Computed values

* Hf3Ni2PdAl3 (P-62m): DFT (r2SCAN) theoretical band gap with spin-orbit coupling 0.00 eV
* Pt2GaTe3 (P-3m1): hybrid DFT (HSE06) theoretical band gap with spin-orbit coupling 0.00 eV
* Hf5PdZn4 (P4/mmm): DFT (r2SCAN) theoretical band gap with spin-orbit coupling 0.00 eV
* Ba2RhPdBi4 (Amm2): r²SCAN+rVV10 theoretical band gap with spin-orbit coupling 0.00 eV
* Ti5TaC3 (C2/m): DFT (r2SCAN) theoretical band gap with spin-orbit coupling 0.00 eV
* SrMg3Au2 (P6/mmm): DFT (r2SCAN) theoretical band gap with spin-orbit coupling 0.00 eV
* HfCo4Ge2 (P42/mnm): DFT (r2SCAN) theoretical band gap with spin-orbit coupling 0.00 eV
* La2Fe4Sb5 (Cm): DFT (r2SCAN) theoretical band gap with spin-orbit coupling 0.00 eV
* CaNiPtGe2 (I-4m2): DFT (r2SCAN) theoretical band gap with spin-orbit coupling 0.00 eV
* Nb2Rh3Ir3 (Pmmm): DFT (r2SCAN) theoretical band gap with spin-orbit coupling 0.00 eV
* Ca3Pd6PtB2 (R-3m): DFT (r2SCAN) theoretical band gap with spin-orbit coupling 0.00 eV
* Ca5PbBr12 (C2/m): hybrid DFT (HSE06) theoretical band gap with spin-orbit coupling 4.11 eV
* Ti3VPt12 (P4/mmm): DFT (r2SCAN) theoretical band gap with spin-orbit coupling 0.00 eV
* SrPdSn (P21/c): DFT (r2SCAN) theoretical band gap with spin-orbit coupling 0.00 eV
* VNi4Pt4 (P1): DFT (r2SCAN) theoretical band gap with spin-orbit coupling 0.00 eV
* HfIrGe (P-62m): DFT (r2SCAN) theoretical band gap with spin-orbit coupling 0.00 eV [measured: HfIrGe (Pnma): band gap = 0 eV (a metal, no gap)]
* ScFePt2 (P4/mmm): DFT (r2SCAN) theoretical band gap with spin-orbit coupling 0.00 eV
* TiPt5Zn2 (I4/mmm): DFT (r2SCAN) theoretical band gap with spin-orbit coupling 0.00 eV
* Cm3Si6N11 (P4bm): DFT (r2SCAN) theoretical band gap with spin-orbit coupling 2.42 eV
* Cu3SbS4 (P-43m): hybrid DFT (HSE06) theoretical band gap with spin-orbit coupling 0.00 eV [measured: Cu3SbS4 (famatinite, I-42m): band gap = 0.74 eV (298 K)]
* CaIr4Sn6 (I-42m): DFT (r2SCAN) theoretical band gap with spin-orbit coupling 0.00 eV
* Rh2Pt3Cu3 (Immm): DFT (r2SCAN) theoretical band gap with spin-orbit coupling 0.00 eV
* Na4InRh3O8 (R-3m): hybrid DFT (HSE06) theoretical band gap with spin-orbit coupling 3.19 eV
* SrMo6Te8 (R-3): hybrid DFT (HSE06) theoretical band gap with spin-orbit coupling 0.00 eV